Computed values

formula & method & average volume per atom [Å3/atom] & lab value \\
\hline
C54 TiSi2 & PBE & 14 & volume = 14.14 Å³/atom (diffraction) \\